Calculations on Zn3SeS2 (Imm2) with HSE06 yield a theoretical minimum direct band gap of 2.92 eV and a bandgap calculated with spin–orbit coupling (SOC) of 2.87 eV.

Calculations on CuMn2S4 (copper manganese sulfide) (Fd-3m, #227) with r²SCAN yield a net magnetization of 1.00 Bohr magnetons per atom.

Calculations on Ca3Ga4O9 (calcium gallium oxide) (Cmm2, #35) with r²SCAN yield a formation energy per atom of -2.57 eV atom⁻¹.

Calculations on Ca2Rh3Si (calcium rhodium silicide) (R-3m, #166) with r²SCAN yield a B0 of 129 GPa.

Calculations on Sc5GeTe4 (I4/m, #87) with r²SCAN yield a volumetric mass density of 5.42 g/cm3, an energy above the convex hull of competing phases of 27 meV/atom, a cohesive energy of 4.57 eV atom⁻¹ and an electronic DOS g(EF) of 0.64 per eV per atom.

With r2SCAN+U, we obtain for BiMnAlO5 (bismuth manganese aluminum oxide) (Pbam, #55) a thermal-conductivity-weighted median phonon mean free path Λ50 at 300 K (Boltzmann transport, r2SCAN with Hubbard U) of 34.6 nm and a four-phonon contribution to the total scattering rate of heat-carrying phonons at 300 K (BTE, r2SCAN+U) of 11.9 %.

With r2SCAN+rVV10, we obtain for OsSbTe (P21/c, #14) a theoretical band gap of 1.14 eV.

With HSE06+D3, we obtain for CuTaS3 (copper tantalum sulfide) (Pnma, #62) a net magnetization of 0.00 Bohr magnetons per atom.

With r²SCAN, we obtain for perovskite NdNiO3 (Pnma, #62) a width of the spectral range with hyperbolic behavior of 0.00 eV, a chroma of 5, a lightness L* of 57.4, an a* value of 1, a colour coordinate b* of 5 and a lowest plasma energy Ep over electric-field directions of 2.83 eV.

Calculations on Ag4Mo5O17 (silver molybdenum oxide) (P-1, #2) with HSE06 yield a net magnetization of 0.00 Bohr magnetons per atom.

Calculations on the (0001) surface of Sn2S3 (P-3m1) with r2SCAN+rVV10 yield a surface energy per unit area of 0.16 J m⁻².

Experimentally, CsCoO2 (Cmce) has an ordered moment of 2.628 μB (for Co, 300 K, neutron powder diffraction). With r2SCAN+U+rVV10, we obtain for CsCoO2 (P21/c) a maximum local magnetic moment of 2.69 μB, a saturation magnetisation μ_0M_s of 0.00 T and an energetic preference for ferromagnetism over the lowest-lying alternative ordering of -207 meV per magnetic atom.

Calculations on the (1 0 -1) facet of Sc2OI3 (C2/m, #12) with r2SCAN+rVV10 yield a surface energy per unit area of 0.15 J m⁻².

Experiment gives V (Im-3m) a shear modulus of 46.7 GPa (A2) and a Young's modulus of 131 GPa (bcc, 298 K). With r²SCAN, we obtain for bcc V a G of 30 GPa and a Young's modulus of 86 GPa.

With r2SCAN+rVV10, we obtain for the Hf-Pt compound HfPt8 (I4/mmm, #139) a formation energy per atom of -0.56 eV atom⁻¹.

With r²SCAN, we obtain for the Mg-Pd-Tl compound MgPd6Tl (Fm-3m, #225) a G of 29 GPa and a Young's modulus of 82 GPa.